DFT results

crystal, symmetry, functional, result, experiment
Li3Au4Al, I4/mmm, r²SCAN, colour parameter L* 91; a* -1; b* (CIELAB color) 1; C* (CIELAB color) 1, -
Fe3Ni2Rh2, C2/m, r²SCAN, Fe–Rh nearest-neighbor distance 2.52 Å; shortest Ni–Ni bond length 2.53 Å; shortest Fe–Fe bond length 2.54 Å, -
Mg3IrO6, R-3, HSE06, hole effective mass along the heaviest direction 5.8 mₑ; hole DOS mass mdh 9.3 mₑ; effective density of states at the valence band edge at room temperature 7.1e+20 cm^-3, -
Ba2Sr2Au, P4/mmm, r²SCAN, volume-normalised absorption cross-section of a small spherical particle in water over 400–700 nm 49 μm²/μm³; volume-normalised absorption cross-section of a small spherical particle in water over 700–1350 nm 8.6 μm²/μm³, -
C4H8AgN3S, P21/m, r2SCAN+rVV10, 1s-projected electron count per H site in the occupied bands 0.6; barycentre of the filled part of the H 1s band referenced to the valence band edge Ev -5.74 eV; 3p-projected electron count per S site in the occupied bands 4.4; barycentre of the filled part of the S 3p band referenced to the valence band edge Ev -1.83 eV, -
La4Ni2Al5, P2/m, r²SCAN, EFG Vzz (Ni) 7.08 ×10²¹ V/m²; Ni-site field-gradient asymmetry parameter 0.50; modulus of the nickel nuclear quadrupole coupling e²Qq/h 27.7 MHz; Ni NQR frequency ν_NQR (highest line) 14.4 MHz, -
LaPtAuSi2, P4/nmm, r²SCAN, real part of the dielectric function at 633 nm 3.8; imaginary part of the relative permittivity at 633 nm 15, -
monazite SmPO4, -, r²SCAN, shear modulus G 65.4 GPa; Young's modulus (Y) 168 GPa; ν 0.29; density ρ 5.72 g/cm^3; bulk modulus (K) 130 GPa; universal anisotropy factor AU 0.41, "shear modulus = 62 GPa (polycrystal), Young's modulus = 160 GPa (polycrystal), bulk modulus = 127 GPa (polycrystal)"